DFT results

DFT (r2SCAN) run on ruthenium boride Ru7B3 (P6_3mc), substitutional phosphorus impurity at the boron site, sublattice concentration 1/12 finished: electronic DOS in a window of about ±0.4 eV centered on the Fermi energy = 0.843 states/eV per atom
OFR2 run on Ti-Pd-Ag compound Ti2Pd2Ag (P4/mbm) finished: electronic DOS in a window of about ±0.2 eV centered on the Fermi energy = 0.868 states/eV per atom
DFT (LDA) run on CdRbSbBr6 (P312) (remark: doubtful: it includes the strain energy of another functional's geometry) finished: E_f = -1.2 eV atom⁻¹
TASK run on Mg-Pt-Au compound Mg3PtAu2 (P4/mmm), (101) surface plane, 9.1 Å thick film finished: work function Φ = 3.4 eV
MVS run on Fe2AlB2 (Cmmm) finished: net spin moment = 0.7 μB per atom; vs measured: saturation moment per atom 0.5 μB (orthorhombic AlFe2B2 type, powder, SQUID magnetometry)
hybrid DFT (HSE06) run on cobalt copper telluride Co3Cu3Te8 (R-3m) finished: electronic DOS in a window of about ±0.4 eV centered on the Fermi energy = 0.314 states/eV per atom
PET-MAD-S 1.6 (machine-learned potential) run on Ba-Ag-Zn compound BaAg4Zn4 (I4/m), (101) surface plane, 8.1 Å thick film (remark: doubtful: the cell, or its vacuum, may be too small for this result) finished: surface energy per unit area = 0.8 J/m2
hybrid DFT (HSE06) run on FeAgCs2Cl6 double perovskite, (110) surface plane, 7.1 Å thick film (remark: not the ground state) finished: maximum local spin moment = 4.125 μB